Task: estimate the PBEsol result for Li₂NF (space group #187).
Answer: lattice constant a 3.016 Å, lattice constant c 8.917 Å, density 2.216 g/cm³, mean distance to the nearest neighbour 1.860 Å, shortest distance from F to its first shell of neighbours 2.079 Å and longest distance from F to its first shell of neighbours 2.147 Å

In experiments on MnS (alabandite, Fm-3m), the density is 4.0546 g/cm³ (X-ray).
Q: What does PBEsol give for MnS (space group R-3m)?
A: The lattice constant a is 3.579 Å, the lattice constant c is 8.651 Å, the density is 4.517 g/cm³, the mean distance to the nearest neighbour is 2.519 Å, the shortest distance from S to its first shell of neighbours is 2.519 Å and the longest distance from S to its first shell of neighbours is 2.519 Å.

In experiments on CaSrSi (Pnma), a = 8.108, b = 4.944, c = 9.17 Å (single crystal, single-crystal X-ray diffraction, on the paper's own axes).
Q: What does r²SCAN give for CaSrSi (space group #62) (ε_biax = +2% in the (001) plane)?
A: The lattice constant a is 8.262 Å, the lattice constant b is 5.037 Å, the lattice constant c is 8.959 Å, the density is 2.775 g/cm³, the mean distance to the nearest neighbour is 3.120 Å and the shortest distance from Sr to its first shell of neighbours is 3.249 Å.

Task: estimate the PBEsol result for GeSnO₄ (space group #65) (-1.5% [010] uniaxial strain).
Answer: lattice constant a 6.438 Å, lattice constant b 6.464 Å, lattice constant c 3.075 Å, density 6.627 g/cm³, mean distance to the nearest neighbour 1.925 Å and shortest distance from Sn to its first shell of neighbours 2.041 Å

In experiments on unstrained BeCl2 (phase not stated), the density is 1.9 g/cm³ (298 K).
Q: What does PBE+D3(BJ) give for beryllium dichloride (space group #164) (-1.6% [11̄00] uniaxial strain)?
A: The lattice constant a is 3.200 Å, the density is 2.567 g/cm³, the mean distance to the nearest neighbour is 2.208 Å, the shortest distance from Cl to its first shell of neighbours is 2.208 Å, the longest distance from Cl to its first shell of neighbours is 2.262 Å and the mean transverse strain is 0.454 %.

Task: estimate the PBE+U result for NbMnO₃ (space group #161).
Answer: lattice constant a 5.382 Å and lattice constant c 14.49 Å

When GeBi4Te7 (hexagonal, P-3m1) at ambient pressure is measured, a = 4.352 Å and the density is 7.61 g/cm³.
Q: What does rev-vdW-DF2 give for GeBi₄Te₇ (space group #164) (under an applied pressure of 4 GPa)?
A: The lattice constant a is 4.280 Å, the lattice constant c is 23.13 Å, the density is 8.155 g/cm³ and the mean distance to the nearest neighbour is 3.028 Å.

Q: What does PBEsol give for WNbCN (space group #25) (ε_biax = -4.5% in the (010) plane)?
A: The lattice constant a is 2.711 Å, the lattice constant b is 3.019 Å, the lattice constant c is 4.848 Å, the density is 12.67 g/cm³, the mean distance to the nearest neighbour is 2.124 Å and the shortest distance from N to its first shell of neighbours is 2.159 Å.

Q: What does PBE give for SnAl₂Ga₂O₈ (space group #12) (+3% [001] uniaxial strain)?
A: The lattice constant a is 12.02 Å, the lattice constant b is 3.050 Å, the lattice constant c is 9.896 Å, the density is 4.906 g/cm³, the mean distance to the nearest neighbour is 1.898 Å and the shortest distance from Sn to its first shell of neighbours is 2.062 Å.

Task: estimate the LDA result for Mg2GeSiN4 (space group Pc).
Answer: lattice constant a 5.048 Å, lattice constant b 6.499 Å, lattice constant c 5.345 Å, density 3.889 g/cm³, mean distance to the nearest neighbour 1.847 Å and β of the conventional cell 90.04 °

Q: What does PBEsol give for GaIn₃N₃As (space group #156)?
A: The lattice constant a is 3.570 Å, the lattice constant c is 12.30 Å, the density is 6.496 g/cm³, the mean distance to the nearest neighbour is 2.186 Å, the shortest distance from In to its first shell of neighbours is 2.132 Å and the longest distance from In to its first shell of neighbours is 2.203 Å.

Task: estimate the r²SCAN result for ZrHfN (space group #65).
Answer: lattice constant a 7.527 Å, lattice constant b 7.666 Å, lattice constant c 3.276 Å, density 9.970 g/cm³, mean distance to the nearest neighbour 2.243 Å and shortest distance from N to its first shell of neighbours 2.228 Å

Task: estimate the r2SCAN+D3(BJ) result for zinc silicon nitride (space group #187).
Answer: lattice constant a 3.121 Å, lattice constant c 5.403 Å, density 4.424 g/cm³ and mean distance to the nearest neighbour 1.802 Å

Experiment gives KO (Cmce) a density of 2.4 g/cm³.
Task: estimate the PBEsol result for dipotassium peroxide (space group #189).
Answer: lattice constant a 6.994 Å, lattice constant c 5.029 Å, density 2.576 g/cm³ and mean distance to the nearest neighbour 2.074 Å

Experiment gives Mn2V2O7 (C2/m) a = 6.71, b = 8.726, c = 4.97 Å (on the paper's own axes). Experiment gives unstrained Mn2V2O7 (thortveitite type, C2/m) a density of 3.79 g/cm³ (pycnometry).
Q: What does r²SCAN give for thortveitite-type manganese(II) pyrovanadate (+3% [100] uniaxial strain)?
A: The lattice constant a is 6.581 Å, the lattice constant b is 8.645 Å, the lattice constant c is 4.977 Å, the density is 3.894 g/cm³, the mean distance to the nearest neighbour is 1.790 Å and the shortest distance from Mn to its first shell of neighbours is 2.068 Å.

Task: estimate the r²SCAN result for NbWCaKO₆ (space group #216) (under an applied pressure of 10 GPa).
Answer: lattice constant a 7.821 Å, density 6.275 g/cm³, mean distance to the nearest neighbour 2.105 Å, shortest distance from W to its first shell of neighbours 1.935 Å, longest distance from W to its first shell of neighbours 1.935 Å and change in volume -4.311 %